Within DFT (PBEsol), B2 InY (Pm-3m) (remark: without LO-TO splitting) is found to have a highest phonon wavenumber at q = 0 (without LO–TO splitting) of 134 1/cm.

In2GaSb2As (Imm2) was studied in DFT (PBEsol) (remark: without LO-TO splitting), where its highest phonon wavenumber at q = 0 (without LO–TO splitting) equals 217 1/cm.

Within DFT-LDA, orthorhombic CuInPI (I212121, #24) (remark: without LO-TO splitting) is found to have a highest phonon wavenumber at q = 0 (without LO–TO splitting) of 377 1/cm.

monoclinic PtNi3Ge2Si2 (Pm, #6) was studied in PET-OMat-S (machine-learned potential) (remark: without LO-TO splitting), where its highest phonon wavenumber at q = 0 (without LO–TO splitting) equals 402 1/cm.

Within SevenNet-l3i5+D3(BJ) (machine-learned potential), trigonal Ga4TeSe3 (P3m1, #156) (+1.2% uniaxial deformation along [11-20]) (remark: without LO-TO splitting) is found to have a highest phonon wavenumber at q = 0 (without LO–TO splitting) of 272 1/cm.

Measurements on ZrGeO4 (I41/a) find a highest zone-centre phonon of 802 cm⁻¹ (powder, Raman spectroscopy). Within DFT (PBE), monoclinic zirconium germanate (P21, #4) (remark: without LO-TO splitting) is found to have a highest phonon wavenumber at q = 0 (without LO–TO splitting) of 732 1/cm.

Within DFT (PBEsol), tetragonal InBSb2 (P-4m2, #115) (remark: without LO-TO splitting) is found to have a highest phonon wavenumber at q = 0 (without LO–TO splitting) of 493 1/cm.

Experimentally, unstrained AlP (zincblende, F-43m) has a zone-centre TO phonon of 54.5 meV. Within DFT (PBE), zinc-blende aluminum phosphide (F-43m, #216) (-3% biaxial strain parallel to (110)) (remark: without LO-TO splitting) is found to have a highest phonon wavenumber at q = 0 (without LO–TO splitting) of 452 1/cm.